Task: estimate the rev-vdW-DF2 result for ordered Hf₀.₇₅Zr₀.₂₅Se₂ (space group C2/m).
Answer: V/N 25 Å^3/atom

Task: estimate the r2SCAN meta-GGA result for ordered PbSe₀.₅Te₀.₅ (space group P4mm).
Answer: V/N 33 Å^3/atom

Task: estimate the MACE-MPA-0 (machine-learned potential) result for BAlP₂ (space group R3m).
Answer: V/N 16 Å^3/atom

Q: What does GGA-PBE give for B1 niobium(IV) carbide?
A: The V/N is 11 Å^3/atom.
Experimentally, it has a volume of 11.16 Å³/atom (diffraction).

Q: What does GGA-PBE give for ZrPbSiO₆ (space group P2)?
A: The V/N is 22 Å^3/atom.

Task: estimate the GGA-PBE result for ordered Mg₀.₅Zn₀.₅O (space group P-4m2).
Answer: V/N 12 Å^3/atom

Q: What does GGA-PBE give for ordered Hf₀.₅Ti₀.₅O₂ (space group Pmc2₁)?
A: The V/N is 19 Å^3/atom.

Q: What does GGA-PBEsol give for ordered In₀.₇₅Ga₀.₂₅P₀.₂₅As₀.₅Sb₀.₂₅ (space group Pm)?
A: The V/N is 27 Å^3/atom.